monoclinic trimagnesium diarsenide (C2/m) by DFT (r2SCAN) → average volume per atom 21.7 A^3/atom; vs observed: Mg3As2 (Pn-3m): volume = 22.70 Å³/atom (diffraction)
cubic Pd3Si (Pm-3m) by DFT (r2SCAN) → average volume per atom 14.2 A^3/atom
cubic copper(II) sulphide (F-43m) by DFT (r2SCAN) → average volume per atom 17.2 A^3/atom; vs observed: CuS (P63/mmc): volume = 17.01 Å³/atom (diffraction)
rhombohedral LiNbS3 (R-3) by MACE-MPA-0 (machine-learned potential) → average volume per atom 20.0 A^3/atom
tetragonal Ta2MnPd9 (I4/mmm), -2.4% [100] uniaxial strain by DFT (r2SCAN) (remark: not the ground state) → average volume per atom 14.9 A^3/atom
cubic KBaBi (F-43m) by DFT (r2SCAN) → average volume per atom 48.9 A^3/atom
cubic Rb3TaTe4 (I-43m), (001) plane strained biaxially by +1.2% by DFT-PBEsol → average volume per atom 42.2 A^3/atom
NiAu2 (Cmmm) by DFT (r2SCAN) → average volume per atom 15.3 A^3/atom
tetragonal Rh2ZnPtBi8 (I4/mmm) by DFT (r2SCAN) → average volume per atom 26.1 A^3/atom
rock-salt ScN (Fm-3m), +0.5% biaxial strain in the (001) plane by MACE-MPA-0 (machine-learned potential) → average volume per atom 11.6 A^3/atom; vs observed: unstrained ScN (Fm-3m): volume = 10.94 Å³/atom (diffraction)
orthorhombic Pb4CdS5 (Immm) by DFT (r2SCAN) → average volume per atom 25.4 A^3/atom
rhombohedral PdNi5Te6Se2 (R3m), pressure: 0.5 GPa by PET-OMat-S (machine-learned potential) → average volume per atom 21.4 A^3/atom
orthorhombic Ag2HgSnS4 (Ama2) by DFT-PBEsol → average volume per atom 24.0 A^3/atom
tetragonal distrontium iridium tetroxide (P4/mmm) by DFT-PBEsol → average volume per atom 16.0 A^3/atom; vs observed: Sr2IrO4 (I41/acd): volume = 13.89 Å³/atom (diffraction)
monoclinic SrGaTaO5 (C2/c) by DFT (r2SCAN) → average volume per atom 13.7 A^3/atom
trigonal CsHgTlCl6 (P312), +1% [11-20] uniaxial strain by DFT (r2SCAN) → average volume per atom 35.4 A^3/atom